Task: estimate the GLLB-SC result for PbSr<sub>2</sub>S<sub>3</sub> (Immm).
Answer: computed electronic band gap 3.7 eV

Q: What does r2SCAN give for CoW<sub>4</sub>Nb<sub>5</sub> (P4/mmm) (biaxially strained by +3% in the (100) plane, cell otherwise fixed) (remark: not the ground state; doubtful)?
A: The computed electronic band gap is 0.0 eV.

Q: What does LDA give for WMnSr<sub>2</sub>O<sub>6</sub> (P2<sub>1</sub>/c) (biaxial ε<sub>∥</sub> = +2.4%, (100) plane) (remark: not the ground state)?
A: The computed electronic band gap is 0.4 eV.

Task: estimate the HSE06 result for monoclinic ZrO2 (P21/c) (+6.75% shear strain between [100] and [010]).
Answer: computed electronic band gap 5.3 eV
When unstrained ZrO2 (P21/c) is measured, the band gap is 5.5 eV.

Task: estimate the DD-RSH-CAM result for α-Bi<sub>2</sub>SeO<sub>5</sub> (strained +3.6% in shear between [001] and [100]).
Answer: computed electronic band gap 5.0 eV

Q: What does HSE06 give for Sn<sub>4</sub>NiPd (P4/mmm)?
A: The computed electronic band gap is 0.0 eV.

Task: estimate the HSE06 result for ordered Ba<sub>0.5</sub>Sr<sub>0.5</sub>Ca<sub>2</sub>PSb (I4mm).
Answer: computed electronic band gap 2.3 eV

Q: What does r²SCANh give for HoSCl (Pmmn) (P = 8 GPa)?
A: The computed electronic band gap is 2.4 eV.

Q: What does TASK give for SeO<sub>2</sub> (selenium dioxide) (Pmc2<sub>1</sub>) (biaxial ε<sub>∥</sub> = -0.75%, (100) plane)?
A: The computed electronic band gap is 4.7 eV.

Task: estimate the HSE06 result for ordered Hg<sub>0.75</sub>Zn<sub>0.25</sub>S<sub>0.5</sub>Te<sub>0.5</sub> (P3m1) (remark: doubtful: the run may have ended in a false, metastable or unconverged electronic or spin state).
Answer: computed electronic band gap 0.2 eV

Q: What does DD-r²SCANH give for GdBa<sub>2</sub>SbO<sub>6</sub> (P4/mmm) (P4/mmm ordering, 67% unlike pairs)?
A: The computed electronic band gap is 3.9 eV.
When GdBa2SbO6 (Fm-3m) is measured, the band gap is 4.46 eV (UV-Vis reflectance).

Q: What does MS-PBEl give for La<sub>8</sub>P<sub>3</sub>NS<sub>3</sub> (R-3m) (biaxial ε<sub>∥</sub> = +2%, (10-10) plane)?
A: The computed electronic band gap is 0.0 eV.

Q: What does SOGGA11-X give for ordered In<sub>0.8</sub>Al<sub>0.2</sub>P<sub>0.8</sub>Sb<sub>0.2</sub> (Imm2)?
A: The computed electronic band gap is 2.8 eV.

Task: estimate the HSEsol result for AuTi<sub>5</sub> (P4/mmm).
Answer: computed electronic band gap 0.0 eV

Task: estimate the HSE06 result for Ni<sub>5</sub>Cd (Cmmm).
Answer: computed electronic band gap 0.0 eV

Q: What does optPBE-vdW give for ordered GaP<sub>0.5</sub>As<sub>0.375</sub>Sb<sub>0.125</sub> (P3m1) (uniaxial strain ∥ [11-20]: -1%)?
A: The computed electronic band gap is 0.0 eV.

Q: What does HSE06 give for KH3NBr (P21)?
A: The computed electronic band gap is 5.4 eV.

Task: estimate the r2SCAN result for In<sub>3</sub>Co<sub>2</sub>Mn (P4/mmm).
Answer: computed electronic band gap 0.0 eV

Task: estimate the MS2 result for γ-Nb<sub>4</sub>N<sub>3</sub> (uniaxial strain ∥ [110]: +1.5%).
Answer: computed electronic band gap 0.0 eV
When unstrained NbN0.75 (alloy) is measured, the band gap is 0 eV (metallic, no gap).

Task: estimate the HSE06 result for TaBiSr<sub>2</sub>O<sub>6</sub> (Fm-3m) (at the lattice parameters of Ba<sub>2</sub>BiTaO<sub>6</sub>).
Answer: computed electronic band gap 3.4 eV

Q: What does M06-HF give for SnMgCu<sub>2</sub>S<sub>2</sub>Se<sub>2</sub> (C2)?
A: The computed electronic band gap is 6.6 eV.

Q: What does r2SCAN give for Ni<sub>3</sub>CoNb<sub>4</sub>Ge<sub>4</sub> (I-42m)?
A: The computed electronic band gap is 0.0 eV.

Q: What does HSE06 give for Fe<sub>3</sub>Se (Cmcm)?
A: The computed electronic band gap is 0.0 eV.

Q: What does HSE06@PBE give for ordered Ge<sub>0.5</sub>Si<sub>0.5</sub>O<sub>2</sub> (C222<sub>1</sub>) (biaxial ε<sub>∥</sub> = +1%, (010) plane)?
A: The computed electronic band gap is 6.3 eV.